| Compound | Symmetry | System | Method | Remark | Result | experiment |
|---|---|---|---|---|---|---|
| ordered SiAs<sub>0.5</sub>P<sub>0.5</sub> | - | 2D form | LDA | doubtful | electron affinity χ 4.17 eV | - |
| TaW<sub>2</sub> (0 0 1) | Fmmm | d<sub>slab</sub> = 20.2 Å | PBEsol | - | average distance from each atom to its closest neighbor 2.716 angstrom; separation of the film's two opposite outermost atomic planes 17.92 angstrom; shortest interatomic distance 2.700 angstrom | - |
| Li2CaAg3 | P-3m1 | - | PBE+D3(BJ) | doubtful: it includes the strain energy of another functional's geometry | E<sub>form</sub> -0.21 eV atom⁻¹ | - |
| MgSnPbBr<sub>6</sub> | P312 | - | PET-MAD-S 1.6+D3(BJ) (machine-learned potential) | - | G<sub>Hill</sub> 12.56 GPa; Young's modulus (Voigt–Reuss–Hill average) 33.43 GPa; highest Gamma-point phonon wavenumber of the calculated cell 200.9 cm^-1; MgSn<sub>2</sub>Br<sub>6</sub>–MgPb<sub>2</sub>Br<sub>6</sub> mixing energy (P-31m endmembers as reference) 0.402 meV atom⁻¹; ν<sub>VRH</sub> 0.331; polycrystalline longitudinal elastic wave velocity v<sub>l</sub> 3.198 km s⁻¹ | - |
| GaN | - | film, in (110) orientation,, thickness of about 8 Å, with substitution of the outermost Ga by Al | LDA | - | ionization potential 5.56 eV | - |
| ordered Cd<sub>0.8</sub>Hg<sub>0.2</sub>Te (1 0 0) | I-4 | d<sub>slab</sub> = 15.4 Å | PBE0@PBE | - | ionization potential 5.94 eV | - |
| cubic CdTe (1 1 0) | - | d<sub>slab</sub> = 13.8 Å | PBEsol | - | calculated smallest direct gap 1.212 eV | bulk CdTe (F-43m): band gap 1.44 eV |
| ordered PdSi<sub>0.5</sub>Ge<sub>0.5</sub> | Pmc2<sub>1</sub> | - | PET-OMAD-S (machine-learned potential) | - | isotropic aggregate V<sub>S</sub> 2.471 km s⁻¹; Debye temperature Θ<sub>D</sub> from the average sound velocity 333.7 K | - |
| ordered HfS<sub>0.5</sub>Se<sub>1.5</sub> | P3m1 | neutral Se-on-S antisite (Se<sub>S</sub>), -2% biaxial strain in the (0001) plane, 24-atom supercell | PBE+D3(BJ) | - | average nearest-neighbor outward relaxation at the defect site 0.027 angstrom; maximum atomic displacement in the host lattice 0.034 angstrom | - |
| RuMoSr2O6 | I4/m, tetragonal | (1 0 0) facet, 5.6-Å-thick slab | PBE | - | workfunction 4.19 eV | - |
| ordered Cs<sub>0.25</sub>K<sub>0.75</sub>Cl<sub>0.5</sub>I<sub>0.5</sub> | I4/mmm | - | PET-OMAD-S (machine-learned potential) | - | G<sub>Hill</sub> 6.60 GPa; Young's modulus (Voigt–Reuss–Hill average) 17.24 GPa; highest Gamma-point phonon wavenumber of the calculated cell 147.8 cm^-1; ν<sub>VRH</sub> 0.306; polycrystalline longitudinal elastic wave velocity v<sub>l</sub> 2.824 km s⁻¹; isotropic aggregate V<sub>S</sub> 1.494 km s⁻¹ | - |
| ordered Sn<sub>0.5</sub>Si<sub>0.5</sub>O<sub>2</sub> | Cmmm | - | PW91 | - | calculated electronic band gap 2.00 eV | - |